Calculations on a neutral O interstitial in Co3GaGe2 (P6/mmm) (36-atom cell) with DFT-r2SCAN (remark: doubtful) yield a density of states within about 0.4 eV of the Fermi level of 0.555 states/eV per atom, a spin polarisation near the Fermi level of -14.93 %, a net spin moment of the cell of 2.933 μB and a largest spin moment on one atom of 0.998 μB.
Calculations on the Pd_{Cu} defect in CuO (P4_2/mmc) (x_Pd = 25%) with DFT (LDA) yield a density of states within about 0.4 eV of the Fermi level of 0.560 states/eV per atom.
With DFT-r2SCAN, we obtain for the v_{Sc}[0] defect (site 1 of 3) in Sc2Rh3Ga (P-3m1) (36-site supercell) a density of states within about 0.4 eV of the Fermi level of 0.301 states/eV per atom.
Calculations on HfZrCr4 (F-43m) with WC yield a density of states within about 0.4 eV of the Fermi level of 0.813 states/eV per atom.
Calculations on ZrMn6Ge6 (P6/mmm) with HSEsol (remark: doubtful: the cell isn't fully relaxed) yield a density of states within about 0.4 eV of the Fermi level of 0.492 states/eV per atom, a spin polarisation near the Fermi level of -24.19 % and a largest spin moment on one atom of 3.284 μB. As measured, it has an ordered moment of 2.06 μB (for Mn, 300 K, neutron powder diffraction).
With DFT-r2SCAN, we obtain for the Ag_{Ru} defect (site 11 of 11) in Ru11Rh3 (P3m1) (x_Ag = 9.09%) a density of states within about 0.4 eV of the Fermi level of 0.904 states/eV per atom.
Calculations on LaRhPdSbAs (P4/nmm) with r²SCAN+SOC yield a density of states within about 0.4 eV of the Fermi level of 0.411 states/eV per atom.
With HISS, we obtain for ZrPt6Cu (P4/mmm) a density of states within about 0.4 eV of the Fermi level of 0.569 states/eV per atom.
Calculations on the As_{Si} defect (site 1 of 3) in NbTi5Si6 (Immm) (1-in-12 replacement) with HSE12 yield a density of states within about 0.4 eV of the Fermi level of 0.348 states/eV per atom.
With DFT-r2SCAN, we obtain for the v_{Mn}[0] defect in MnRuIrGa (R3m) (32-site supercell) a density of states within about 0.4 eV of the Fermi level of 0.554 states/eV per atom, a spin polarisation near the Fermi level of 11.26 %, a net spin moment of the cell of 3.104 μB and a largest spin moment on one atom of 3.417 μB.
Calculations on the Mn_{As}[0] defect in RbMnAs (P4/nmm) (24-site supercell) with DFT (LDA) (remark: doubtful: this method may have relaxed the cell to another structure than the given one) yield a density of states within about 0.4 eV of the Fermi level of 0.658 states/eV per atom, a spin polarisation near the Fermi level of 1.43 %, a net spin moment of the cell of 3.142 μB and a largest spin moment on one atom of 3.651 μB.
Calculations on a neutral Sc-on-Ga antisite in ScZrCu4Ga2 (P-6m2) (32-atom cell) with DFT-r2SCAN yield a density of states within about 0.4 eV of the Fermi level of 0.440 states/eV per atom.
With DFT-r2SCAN, we obtain for Pt3SSe3Te2 (Cm) a density of states within about 0.4 eV of the Fermi level of 0.215 states/eV per atom.
With DFT-HSE06, we obtain for the Rb_{Ba} defect (site 1 of 2) in Ba2PtCu (R3m) (1-in-14 replacement) a density of states within about 0.4 eV of the Fermi level of 0.564 states/eV per atom.
Calculations on P substituting for N (3-fold site) in BaHf3N4 (P63/mmc) (1 in 24) with r²SCAN+SOC yield a density of states within about 0.4 eV of the Fermi level of 0.262 states/eV per atom.
Calculations on Re at the Sn position in SnCu3 (#194) (1/6 substitution) with DFT-PBEsol yield a density of states within about 0.4 eV of the Fermi level of 0.391 states/eV per atom.